DFT results

Calculations on YAH (YAlO<sub>3</sub>) (r²SCAN-relaxed geometry) with G0W0 from r2SCAN yield a calculated least direct gap of 6.62 eV.
Calculations on AlH3 [R-3c] with B3LYP yield a calculated least direct gap of 3.41 eV. When it is measured, the optical gap is 3.72 eV (powder, UV-vis diffuse reflectance absorption edge).
Calculations on K3CdB5O10 [P21/c] with HSEsol (remark: it relaxed far from the starting structure) yield a calculated least direct gap of 5.59 eV.
With HSE06 hybrid DFT, we obtain for monazite-type SrCrO<sub>4</sub> (r²SCAN-relaxed geometry) a calculated least direct gap of 4.31 eV.
Calculations on Tl<sub>4</sub>Nb<sub>2</sub>S<sub>11</sub> [No. 2] (cell and ions relaxed in r2SCAN+rVV10) with G0W0 from r2SCAN yield a calculated least direct gap of 2.11 eV.
Calculations on RbSb [No. 19] with HSE06 hybrid DFT yield a calculated least direct gap of 1.09 eV. When RbSb (P212121) is measured, the band gap is 0.88 eV.
Calculations on Tl<sub>2</sub>CdSnSe<sub>4</sub> [No. 121] (cell and ions relaxed in r2SCAN+rVV10) with r2SCAN0 yield a calculated least direct gap of 2.00 eV. Measurements on it find a band gap of 1.39 eV (optical).
With revTPSS, we obtain for BeAl6O10 [P21/c] a calculated least direct gap of 5.45 eV.
Calculations on RbAuI<sub>3</sub> [No. 12] with vdW-DF3-opt2 yield a calculated least direct gap of 0.51 eV.
Calculations on demicheleite-(Cl) (BiSCl) [Pnma] with rVV10 yield a calculated least direct gap of 1.80 eV. In experiments on it, the band gap is 1.89 eV (SbSI type).
Calculations on Cs<sub>2</sub>CdSn<sub>3</sub>Se<sub>8</sub> [No. 19] (cell and ions relaxed in r2SCAN+rVV10) with G0W0 from HSE06 yield a calculated least direct gap of 2.64 eV. Measurements on it find a band gap of 2.16 eV (orthorhombic).
With r2SCAN0, we obtain for CsGdHgSe<sub>3</sub> [No. 63] (cell and ions relaxed in r2SCAN+rVV10) a calculated least direct gap of 3.23 eV. As measured, CsGdHgSe3 (Cmcm) has a band gap of 2.54 eV (orthorhombic, single crystal, (010) face).